ordered Ge0.75Si0.25 (space group #115) / r2SCAN / V/N: 22.0 Å³ per atom
Al3 N1 P2 (space group #156) / LDA / V/N: 16.5 Å³ per atom
α-cesium chloride (space group #221) / LDA / V/N: 31.2 Å³ per atom [observed: volume 35.04 Å³/atom (diffraction)]
beta1-Cu3Al (space group #225) / PBE / V/N: 12.6 Å³ per atom
As1 B3 N2 (space group #119) / PBE / V/N: 8.3 Å³ per atom
ordered Ge0.25Si0.75 (space group #115) / LAK / V/N: 21.2 Å³ per atom
ordered In0.25Ga0.5Al0.25P (space group #111) / PET-OMAD-S (machine-learned potential) / V/N: 21.4 Å³ per atom
antiperovskite Sc3InB (space group #221) / PET-OMat-S (machine-learned potential) / V/N: 20.6 Å³ per atom [observed: volume 18.96 Å³/atom (diffraction)]
HfNiSi (space group F-43m), at 2 GPa / PBEsol / V/N: 15.4 Å³ per atom
Ca3NSb (space group Pm-3m) / PBE / V/N: 23.0 Å³ per atom [observed: volume 22.87 Å³/atom (diffraction)]
zinc blende cadmium telluride, +1% biaxial strain in the (001) plane / PBE / V/N: 36.1 Å³ per atom [observed: unstrained CdTe (F-43m): volume 34.01 Å³/atom (diffraction)]
Mo1 N1 Ru1 (space group #119) / PBEsol / V/N: 11.5 Å³ per atom
ZB indium phosphide, -0.75% biaxial strain in the (111) plane / Vashishta (force field) / V/N: 25.0 Å³ per atom [observed: unstrained InP (F-43m): volume 25.03 Å³/atom (diffraction)]
Ba7Sr (space group Fm-3m) / r2SCAN / V/N: 65.5 Å³ per atom
rock salt calcium selenide (space group #225), +2% uniaxial strain along [001] / PBE / V/N: 26.8 Å³ per atom
C2 Si1 W1 (space group #156) / r2SCAN / V/N: 11.6 Å³ per atom
lithium niobite (LiNbO2), -0.75% biaxial strain in the (0001) plane / PBEsol / V/N: 9.3 Å³ per atom [observed: unstrained LiNbO2 (P63/mmc): volume 9.66 Å³/atom (diffraction)]
tetragonal PTO (space group #99), -2% biaxial strain in the (001) plane / PET-OMat-S (machine-learned potential) (remark: doubtful: it relaxed to a cell whose proportions differ from the given one's by over 8%) / V/N: 14.0 Å³ per atom [observed: unstrained PbTiO3 (P4mm): volume 12.63 Å³/atom (diffraction)]
B2 ScAg / PBE / V/N: 20.3 Å³ per atom [observed: volume 19.86 Å³/atom (diffraction)]
GaAl2PAs2 (space group I-4m2) / PBE / V/N: 22.8 Å³ per atom
zinc blende mercury sulfide / PBEsol / V/N: 25.5 Å³ per atom [observed: volume 25.05 Å³/atom (diffraction)]
tetragonal platinum(II) sulfide, -1.5% biaxial strain in the (001) plane / PET-OMat-S (machine-learned potential) / V/N: 18.7 Å³ per atom [observed: unstrained PtS (P42/mmc): volume 18.36 Å³/atom (diffraction)]
germanium carbide (space group #166), -2.4% biaxial strain in the (0001) plane / PBEsol / V/N: 11.7 Å³ per atom
C1 Hf1 Ta1 (space group #156) / PET-MAD-S 1.6 (machine-learned potential) / V/N: 14.8 Å³ per atom